DFT results

Q: What does hybrid DFT (HSE06) give for Al3O3(PO4) (R3m)?
A: The calculated least direct gap is 7.49 eV.

Q: What does hybrid DFT (HSE06) give for LaAcO2S (#156)?
A: The calculated least direct gap is 4.41 eV and the calculated band gap with spin-orbit coupling is 4.20 eV.

Q: What does hybrid DFT (HSE06) give for In2GaAlO6 (#8)?
A: The calculated least direct gap is 3.95 eV and the calculated band gap with spin-orbit coupling is 3.86 eV.

Q: What does hybrid DFT (HSE06) give for GdGaO3 (Pnma)?
A: The calculated least direct gap is 5.73 eV.

Task: estimate the hybrid DFT (HSE06) result for CdZnTeSe (#160).
Answer: calculated least direct gap 1.65 eV

Q: What does hybrid DFT (HSE06) give for Zn11Ga6Ti6O32 (#166)?
A: The calculated least direct gap is 3.85 eV, the density is 5.44 g/cm³ and the energy above competing phases is 41 meV/atom.

Task: estimate the hybrid DFT (HSE06) result for Bi4Si3S12 (#220).
Answer: calculated least direct gap 2.57 eV and calculated band gap with spin-orbit coupling 1.89 eV

Task: estimate the hybrid DFT (HSE06) result for NH4CsAg2Cd2I8 (#16).
Answer: calculated least direct gap 3.45 eV

Q: What does r2SCAN+rVV10 give for carbon dioxide (#167)?
A: The calculated least direct gap is 7.38 eV.

Experiment gives SnO2 (P42/mnm) a density of 7 g/cm³ (288 to 298 K). Experiment gives SnO2 (Pbcn) a band gap of 3.74 eV (film, optical transmission).
Q: What does hybrid DFT (HSE06) give for columbite-type tin dioxide?
A: The calculated least direct gap is 3.22 eV, the calculated band gap with spin-orbit coupling is 3.22 eV, the density is 7.07 g/cm³ and the energy above competing phases is 19 meV/atom.

Q: What does hybrid DFT (HSE06) give for Ag3Al5S9 (P1)?
A: The calculated least direct gap is 2.92 eV.

Q: What does r2SCAN+U give for LiFeSb2O7 (#20)?
A: The calculated least direct gap is 2.24 eV.